Simulation summary

Calculations on NbS (space group P-6m2) with LDA yield an average volume per atom of 14.9 A^3/atom. As measured, it has a volume of 15.55 Å³/atom (diffraction).
Calculations on GaAl$_{2}$P$_{3}$ (space group P3m1) (pressurized to 1 GPa) with LDA yield an average volume per atom of 19.9 A^3/atom.
Calculations on La$_{2}$PtCu (space group Amm2) with HSE yield an average volume per atom of 25.6 A^3/atom.
Calculations on Rb$_{3}$NbSeTe$_{3}$ (space group R3m) with LDA yield an average volume per atom of 37.2 A^3/atom.